Crystal  Space group  Functional  K_0 [GPa]  lab value
Bi4Si3O12  I-43d  DFT (LDA)  76  -
orthorhombic samarium aluminate  -  RPBE  168  bulk modulus 198 GPa (perovskite, isotropic aggregate)
K2Ca(CO3)2  R-3m  rev-vdW-DF2, Reuss's bound, as under hydrostatic pressure  47  bulk modulus 46.9 GPa (single crystal, 295 K, single-crystal and powder synchrotron XRD in a diamond anvil cell)
inverse spinel iron orthotitanate  Imma  DFT (LDA)  173  Fe2TiO4 (spinel, Fd-3m): bulk modulus 121 GPa
rock-salt VN  Fm-3m  DFT-PBE  317  VN (Fm-3m): bulk modulus 267.7 GPa (film, from elastic constants measured by line-focus acoustic microscopy)
gamma-copper iodide  -  PBE+D3  47  bulk modulus 36.6 GPa (powder, high-pressure neutron diffraction)
BaV2O6·H2O  P212121  BEEF-vdW, Reuss's bound, as under hydrostatic pressure  24  -
calcite (calcium carbonate)  -  revPBE+D3  75  bulk modulus 67 GPa (powder, synchrotron X-ray diffraction to 1.75 GPa)